- GeSi2Se6 (P-31m, No. 162): r²SCAN+rVV10 average volume per atom 22.1 Å3/atom
- CrBi3As (P21): r²SCAN+rVV10 average volume per atom 28.1 Å3/atom
- Ca5Nb3O12 (P21/c, No. 14): r2SCAN average volume per atom 12.6 Å3/atom
- Zr3CoZn (P4mm), no spin: r2SCAN average volume per atom 18.4 Å3/atom
- Zn2TiMoN4 (I4/mmm): r2SCAN average volume per atom 9.8 Å3/atom
- MnAl2Sn (P1, No. 1): r2SCAN average volume per atom 19.6 Å3/atom
- Y3MoN5 (P21/m): HSE06 average volume per atom 14.8 Å3/atom
- RaFe2O3(OH)2·9H2O (P-1, No. 2): r²SCAN+U+rVV10 average volume per atom 8.4 Å3/atom
- W3Ni (Pbcm, No. 57): r2SCAN average volume per atom 14.5 Å3/atom
- Mg2ZrCr (C2/m, No. 12): r2SCAN average volume per atom 20.4 Å3/atom
- Cu2CoSe3 (P63/mmc, No. 194): HSE06+D3 average volume per atom 17.2 Å3/atom
- Co7H (R-3m, No. 166): r2SCAN average volume per atom 9.7 Å3/atom
- TiNb2O4 (P1, No. 1): r²SCAN+U average volume per atom 11.8 Å3/atom
- Bi2CuAlS5 (Pnma, No. 62): r²SCAN+rVV10 average volume per atom 21.8 Å3/atom
- CuGa2VN4 (Pc, No. 7): r2SCAN average volume per atom 11.1 Å3/atom
- Fe2IrPt2 (I4/mmm, No. 139): r2SCAN average volume per atom 14.0 Å3/atom
- FeBe4Ge (F-43m, No. 216): r2SCAN average volume per atom 8.7 Å3/atom
- PdSn (P213, No. 198), no spin: r2SCAN average volume per atom 18.7 Å3/atom; vs measured: PdSn (Pnma): volume = 18.74 Å³/atom (diffraction)
- Er(OH)Se (Pnnm, No. 58): r²SCAN+rVV10 average volume per atom 15.6 Å3/atom
- Sc2Ga3N5 (P63mc, No. 186): r2SCAN average volume per atom 11.6 Å3/atom
- Te (R-3m, No. 166): r²SCAN+D4 average volume per atom 31.9 Å3/atom; vs measured: Te (P3121): volume = 34.00 Å³/atom (diffraction)
- LiCu3O4 (C2/m, No. 12): r²SCAN+U average volume per atom 9.7 Å3/atom
- YNbCo (P-62m, No. 189): r2SCAN average volume per atom 19.0 Å3/atom
- Ti6CuGa (Pmna, No. 53): r2SCAN average volume per atom 15.7 Å3/atom